First-principles data

crystal; symmetry; system; functional; remark; result; observed
orthorhombic Nb8AsP7; Cmm2; at 3 GPa; r2SCAN meta-GGA; -; wavenumber of the lowest-lying optical phonon at the Brillouin zone centre (negative if imaginary) 93.20 cm-1; -
orthorhombic BaSrCoPdN; Imma; -; r2SCAN meta-GGA; -; mean atomic volume 21.5 Å³/atom; -
tetragonal Hf2Ti2C3; I4/mmm; on the lattice of Hf2Mo2C3; r2SCAN meta-GGA; -; "e-ph resistivity at room temperature (I ∥ ab) 54.59 micro-ohm cm; phonon-limited resistivity along the c axis at room temperature 43.74 micro-ohm cm; λ 0.353; electronic mean free path at room temperature 5.400 nm"; -
trigonal Ga3AlN3P; P3m1; -; DFT (PBEsol); -; "second-order elastic constant C33 302.4 GPa; second-order elastic constant C44 61.02 GPa; Poisson's ratio νH in the Hill approximation 0.290; Vickers hardness (empirical model) 10.51 GPa; polycrystalline longitudinal sound velocity 6.960 km/s; transverse sound velocity vt of the polycrystalline aggregate 3.785 km/s"; -
trigonal InGaAlP3; P3m1; +1% biaxial strain in the (0001) plane; DFT (PBEsol); -; "energy relative to the unstrained structure 2.152 meV/atom; average of the two in-plane principal stresses (tension taken as positive) 1.611 GPa"; -
PbClBr; P4/nmm; -; PET-MAD-S 1.6 (machine-learned potential); -; mean atomic volume 30.9 Å³/atom; -
orthorhombic SnGe5C2; Cmm2; -; DFT-LDA; without LO-TO splitting; highest-frequency Γ mode without LO–TO splitting 557 cm-1; -
tetragonal Al2PAs; P-4m2; at 4 GPa; DFT-LDA; -; mean atomic volume 20.4 Å³/atom; -
trigonal In2GaAl3Sb6; P3m1; -; PET-OMat-S (machine-learned potential); -; "second-order elastic constant C44 19.34 GPa; Poisson's ratio νH in the Hill approximation 0.273; Vickers hardness (empirical model) 3.487 GPa; polycrystalline longitudinal sound velocity 3.941 km/s; transverse sound velocity vt of the polycrystalline aggregate 2.202 km/s; ΘD (elastic) 229.2 K"; -
MnP-type PdSi; Pnma; -3.6% biaxial strain in the (100) plane; r2SCAN meta-GGA; -; mean atomic volume 14.3 Å³/atom; unstrained PdSi (Pnma): volume = 14.65 Å³/atom (diffraction)
orthorhombic BaAgZn2Ga; Imm2; at 3 GPa; AM05; -; DOS within ~0.2 eV of EF 0.488 states/eV per atom; -
orthorhombic Hf3ZrN2; Amm2; -; r2SCAN meta-GGA; -; mean atomic volume 15.6 Å³/atom; -